[DFT-PBEsol] osmium diboride (OsB2) (P63/mmc): average volume per atom = 9 Å^3/atom [experiment: OsB2 (Pmmn): volume = 9.14 Å³/atom (diffraction)]